Compound	Space group	Case	Functional	V/N [Å³ per atom]	experiment
N4Ta3W3	P4mm	+1.5% uniaxial deformation along [001]	GGA-PBEsol	12	-
GaSc4Al2N7	I4mm	+0.75% biaxial strain in the (110) plane	GGA-PBE	11	-
CdHgTe2	P3m1	-1.2% uniaxial strain along [1-100]	Stillinger-Weber (force field)	34	-
β-Sn	I41/amd	-2% biaxial strain in the (001) plane	PET-MAD-S 1.6 (machine-learned potential)	27	unstrained Sn (I41/amd): volume = 27.05 Å³/atom (diffraction)
AgAlCu	I4mm	at 16 GPa	MACE-MPA-0 (machine-learned potential)	13	-
S3SeZn4	Pm	-	GGA-PBEsol	20	-
Ga2Sr	P6/mmm	-	PET-MAD-S 1.6 (machine-learned potential)	25	-
Pt2Sn3	P6_3/mmc	-	PET-OMat-S (machine-learned potential)	22	volume = 21.08 Å³/atom (diffraction)